Experimentally, WO2 (P21/c) has a volume of 11.09 Å³/atom (diffraction).
Q: What does PET-MAD-S 1.6 (machine-learned potential) give for rutile tungsten dioxide?
A: The V/N is 11.0 A^3/atom.

Q: What does DFT-PBE give for orthorhombic ordered AlAs₀.₅Sb₀.₅ (C222) (-3% uniaxial strain along [100])?
A: The V/N is 26.5 A^3/atom.

Q: What does DFT-PBEsol give for monoclinic In₄Ga₂P₃Sb₂As (Cm)?
A: The V/N is 26.7 A^3/atom.

Task: estimate the GFN1-xTB (tight binding) result for rhombohedral Ga₃Al₄P₄As₃ (R3m).
Answer: V/N 22.0 A^3/atom